Simulation summary

## Al$_2$O$_3$ (aluminum oxide) (C2/m)
DFT-HSE06 results
calculated band gap E$_g$: 6.53 eV
experiment: Al2O3 (R-3c): band gap 8.8 eV